Simulation summary

Within PBEsol, Li₂NbBiO₆ (R3, #146) (uniaxial strain ε = -1.6% along [11̄00]) is found to have a lattice constant c of 14.32 Å, a density of 5.825 g/cm³, a mean distance to the nearest neighbour of 2.007 Å, a shortest distance from Bi to its first shell of neighbours of 2.065 Å, a longest distance from Bi to its first shell of neighbours of 2.208 Å and a mean transverse strain of 0.608 %. Measurements on unstrained ZnS (8H, P63mc) find a = 3.82, c = 24.96 Å. Measurements on unstrained ZnS (phase not stated) find a density of 4.1 g/cm³. 8H-zinc sulphide (under biaxial strain of -1.5% in the (101̄0) plane) was studied in PBE, where its lattice constant c equals 24.76 Å, its density equals 4.093 g/cm³, its mean distance to the nearest neighbour equals 2.337 Å, its shortest distance from S to its first shell of neighbours equals 2.335 Å, its longest distance from S to its first shell of neighbours equals 2.351 Å and its strain normal to the (10-10) plane equals 1.220 %. CaHfCd₆ (P4/mmm, #123) (uniaxial strain ε = +1.6% along [100]) was studied in PBEsol, where its lattice constant c equals 4.483 Å, its density equals 8.475 g/cm³, its mean distance to the nearest neighbour equals 3.031 Å, its shortest distance from Ca to its first shell of neighbours equals 3.097 Å, its longest distance from Ca to its first shell of neighbours equals 3.219 Å and its mean transverse strain equals -0.401 %. Within PBEsol, Bi₂RuFeO₆ (R3, #146) (under biaxial strain of -3% in the (112̄0) plane) is found to have a lattice constant c of 12.89 Å, a density of 9.454 g/cm³, a mean distance to the nearest neighbour of 2.051 Å, a shortest distance from Bi to its first shell of neighbours of 2.309 Å, a longest distance from Bi to its first shell of neighbours of 2.517 Å and a strain normal to the (11-20) plane of 3.429 %. Experimentally, unstrained TiO2 (anatase, I41/amd) has a = 3.785, c = 9.514 Å and a density of 3.84 g/cm³ (specific gravity). anatase (titania) (under biaxial strain of -1.6% in the (100) plane) was studied in r2SCAN, where its lattice constant c equals 9.437 Å, its density equals 3.934 g/cm³, its mean distance to the nearest neighbour equals 1.921 Å, its shortest distance from O to its first shell of neighbours equals 1.907 Å, its longest distance from O to its first shell of neighbours equals 2.003 Å and its strain normal to the (100) plane equals 1.288 %. CaMgF4 (P4/mmm) (+2% biaxial strain in the (100) plane) was studied in PBE, where its lattice constant c equals 5.423 Å, its density equals 3.130 g/cm³, its mean distance to the nearest neighbour equals 2.251 Å, its shortest distance from Mg to its first shell of neighbours equals 2.214 Å, its longest distance from Mg to its first shell of neighbours equals 2.268 Å and its strain normal to the (100) plane equals -1.856 %. Li₈HfO₆ (R3̄, #148) (under biaxial strain of +1.2% in the (112̄0) plane) was studied in PBEsol, where its lattice constant c equals 15.54 Å, its density equals 4.107 g/cm³, its mean distance to the nearest neighbour equals 1.932 Å, its shortest distance from O to its first shell of neighbours equals 1.869 Å, its longest distance from O to its first shell of neighbours equals 2.436 Å and its strain normal to the (11-20) plane equals -0.761 %. Within PBE, AuTlO₂ (R3̄m, #166) (remark: doubtful) is found to have a lattice constant c of 17.87 Å and a mean distance from the Au site to its 6 nearest neighbours of 2.608 Å. Within PBEsol, ordered InSe₀.₅S₀.₅ (Pmn2₁, #31) (remark: doubtful) is found to have a lattice constant c of 4.455 Å. Experiment gives C (R-3m) a = 2.46, c = 10.06 Å (graphite, rhombohedral). rhombohedral graphite (C) (R-3m) (started as C2/m) was studied in rVV10 (remark: doubtful), where its lattice constant c equals 10.12 Å. Within PBE, Fe9Pt2Pd (P4/mmm) (+3% biaxial strain in the (100) plane) is found to have a lattice constant c of 11.70 Å, a density of 10.59 g/cm³, a mean distance to the nearest neighbour of 2.592 Å, a shortest distance from Fe to its first shell of neighbours of 2.592 Å, a longest distance from Fe to its first shell of neighbours of 2.732 Å and a strain normal to the (100) plane of -5.442 %. Ge₃C (P4̄m2, #115) (uniaxial strain ε = -1% along [100]) was studied in PBE, where its lattice constant c equals 5.310 Å, its density equals 5.452 g/cm³, its mean distance to the nearest neighbour equals 2.186 Å, its shortest distance from C to its first shell of neighbours equals 2.112 Å, its longest distance from C to its first shell of neighbours equals 2.125 Å and its mean transverse strain equals 0.296 %. In the lab, unstrained Si3N4 (β, P63/m) shows a = 7.59, c = 2.92 Å (powder, X-ray and electron diffraction) and a density of 3.2 g/cm³ (whisker). beta-Si3N4 (P63/m) (-3% uniaxial strain along [1-100]) was studied in PBE, where its lattice constant c equals 2.938 Å, its density equals 3.174 g/cm³, its mean distance to the nearest neighbour equals 1.733 Å, its shortest distance from N to its first shell of neighbours equals 1.726 Å, its longest distance from N to its first shell of neighbours equals 1.750 Å and its mean transverse strain equals 0.832 %. rubidium hexafluoroarsenate (R3̄, #148) (uniaxial strain ε = -2.4% along [0001]) was studied in PBE (remark: doubtful), where its lattice constant c equals 15.18 Å. As measured, unstrained InN (P63mc) has a density of 6.81 g/cm³ (298 K). As measured, unstrained InN (hexagonal, P63mc) has a = 3.533, c = 5.693 Å. Within PBE, indium(III) nitride (under biaxial strain of -1% in the (101̄0) plane) is found to have a lattice constant c of 5.733 Å, a density of 6.723 g/cm³, a mean distance to the nearest neighbour of 2.176 Å, a shortest distance from In to its first shell of neighbours of 2.176 Å, a longest distance from In to its first shell of neighbours of 2.183 Å and a strain normal to the (10-10) plane of 0.861 %. Experimentally, unstrained Cu3TeS3Cl (R3m) has a = 7.361, c = 10.401 Å (293 K, diffraction). Within PBE, Cu₃TeS₃Cl (R3m, #160) (under biaxial strain of -2.4% in the (101̄0) plane) is found to have a lattice constant c of 10.09 Å, a density of 4.652 g/cm³, a mean distance to the nearest neighbour of 2.312 Å, a longest distance from Cl to its first shell of neighbours of 2.477 Å and a strain normal to the (10-10) plane of 2.179 %. Zn₄GeSi₃N₈ (P4̄, #81) (under biaxial strain of -0.8% in the (110) plane) was studied in r2SCAN, where its lattice constant c equals 8.346 Å, its density equals 5.294 g/cm³, its mean distance to the nearest neighbour equals 1.820 Å, its shortest distance from N to its first shell of neighbours equals 1.740 Å, its longest distance from N to its first shell of neighbours equals 2.039 Å and its strain normal to the (110) plane equals 0.508 %. AuCuSn₈ (C222, #21) was studied in PBE, where its lattice constant c equals 6.534 Å, its density equals 7.884 g/cm³ and its mean distance to the nearest neighbour equals 2.822 Å. Measurements on unstrained ZnSe (wurtzite, P63mc) find a = 4.003, c = 6.54 Å and a density of 5.26 g/cm³ (300 K). hexagonal zinc(II) selenide (under biaxial strain of +2.4% in the (101̄0) plane) was studied in PBE, where its lattice constant c equals 6.811 Å, its density equals 4.925 g/cm³, its mean distance to the nearest neighbour equals 2.489 Å, its shortest distance from Se to its first shell of neighbours equals 2.489 Å, its longest distance from Se to its first shell of neighbours equals 2.531 Å and its strain normal to the (10-10) plane equals -1.758 %. AlBSb₂ (P6̄m2, #187) was studied in PBE+D3(BJ) (remark: doubtful), where its lattice constant c equals 7.829 Å. Within PBE, Pd₈PI (P4̄, #81) (uniaxial strain ε = +1% along [110]) is found to have a lattice constant c of 5.851 Å, a density of 10.09 g/cm³, a mean distance to the nearest neighbour of 2.409 Å, a shortest distance from Pd to its first shell of neighbours of 2.354 Å, a longest distance from Pd to its first shell of neighbours of 2.415 Å and a mean transverse strain of -0.377 %. Experiment gives unstrained LaRh3 (R-3m) a = 5.326, c = 26.46 Å (diffraction). Within PBEsol, LaRh₃ (R3̄m, #166) (uniaxial strain ε = -1% along [112̄0]) is found to have a lattice constant c of 26.32 Å, a density of 10.57 g/cm³, a mean distance to the nearest neighbour of 2.712 Å, a shortest distance from Rh to its first shell of neighbours of 2.605 Å, a longest distance from Rh to its first shell of neighbours of 2.744 Å and a mean transverse strain of 0.417 %. Ti₂Fe₄SnC (P4/mmm, #123) (under biaxial strain of -2.4% in the (100) plane) was studied in LDA, where its lattice constant c equals 5.597 Å, its density equals 8.613 g/cm³, its mean distance to the nearest neighbour equals 2.338 Å, its shortest distance from Fe to its first shell of neighbours equals 2.292 Å, its longest distance from Fe to its first shell of neighbours equals 2.785 Å and its strain normal to the (100) plane equals 2.441 %. Within LDA, NaBa3BiO6 (R-3c) (+1% uniaxial strain along [1-100]) is found to have a lattice constant c of 11.98 Å, a density of 6.662 g/cm³, a mean distance to the nearest neighbour of 2.284 Å, a shortest distance from Na to its first shell of neighbours of 2.448 Å, a longest distance from Na to its first shell of neighbours of 2.465 Å and a mean transverse strain of -0.284 %. Hg₂BiBr (R3̄m, #166) (at 4 gigapascals) was studied in PBE (remark: doubtful), where its lattice constant c equals 22.12 Å. HfZr₂S₆ (P3̄m1, #164) (under biaxial strain of -3.6% in the (101̄0) plane) was studied in LDA, where its lattice constant c equals 8.266 Å, its density equals 5.989 g/cm³, its mean distance to the nearest neighbour equals 2.483 Å, its shortest distance from Hf to its first shell of neighbours equals 2.467 Å, its longest distance from Hf to its first shell of neighbours equals 2.784 Å and its strain normal to the (10-10) plane equals 2.775 %. Within PBEsol, ZrRuN₂ (R3̄m, #166) (uniaxial strain ε = +3% along [112̄0]) is found to have a lattice constant c of 13.16 Å, a density of 8.729 g/cm³, a mean distance to the nearest neighbour of 2.165 Å, a shortest distance from Ru to its first shell of neighbours of 2.142 Å, a longest distance from Ru to its first shell of neighbours of 2.173 Å and a mean transverse strain of -0.792 %. Within PBEsol, Sb₂GaP₃ (Imm2, #44) (remark: doubtful) is found to have a lattice constant c of 4.145 Å. Measurements on unstrained KYF4 (phase not stated) find a density of 3.6 g/cm³. Within PBEsol, potassium yttrium tetrafluoride (R3̄m, #166) (uniaxial strain ε = -1.2% along [112̄0]) is found to have a lattice constant c of 20.81 Å, a density of 3.621 g/cm³, a mean distance to the nearest neighbour of 2.281 Å, a shortest distance from Y to its first shell of neighbours of 2.139 Å, a longest distance from Y to its first shell of neighbours of 2.347 Å and a mean transverse strain of 0.376 %. CuTaO₃ (R3̄c, #167) (at 6 gigapascals) was studied in PBEsol (remark: doubtful), where its lattice constant c equals 14.03 Å. Within PBE, MgZnO2 (P-4m2) (+1.2% biaxial strain in the (100) plane) is found to have a lattice constant c of 4.605 Å, a density of 4.058 g/cm³, a mean distance to the nearest neighbour of 1.999 Å, a shortest distance from Zn to its first shell of neighbours of 2.018 Å, a longest distance from Zn to its first shell of neighbours of 2.023 Å and a strain normal to the (100) plane of -0.935 %. Within PBE, Ni4GeSi3 (R3) (-2.25% biaxial strain in the (10-10) plane) is found to have a lattice constant c of 7.835 Å, a density of 6.912 g/cm³, a mean distance to the nearest neighbour of 2.370 Å, a shortest distance from Ni to its first shell of neighbours of 2.341 Å, a longest distance from Ni to its first shell of neighbours of 2.937 Å and a strain normal to the (10-10) plane of 2.771 %.